Calculated properties

[HSE12s] BaSe6 in C2/c: theoretical band gap = 0.40 eV
[LDA] C2H2N4O12 in P2_1/c, -2.4% biaxial strain in the (010) plane: theoretical band gap = 3.94 eV
[HSE06] FeTi2Si2 in C2/m: theoretical band gap = 0.00 eV
[r²SCAN] La4Ti3O12 in R-3: theoretical band gap = 3.42 eV; vs expt.: band gap = 3.9 eV (powder, diffuse reflectance)
[HSE06] SrH2F4 in Fddd: theoretical band gap = 9.66 eV
[HISS] nickel(III) phosphate in I4_1/a, at 6 GPa (remark: doubtful): theoretical band gap = 2.37 eV
[MS1] Ba4TiRu3O12 in R-3m: theoretical band gap = 0.00 eV
[HSE06] zinc metastannate in R-3c: theoretical band gap = 3.15 eV; vs expt.: ZnSnO3 (phase not stated): band gap = 3.5 eV (1e+20 carriers per cm³)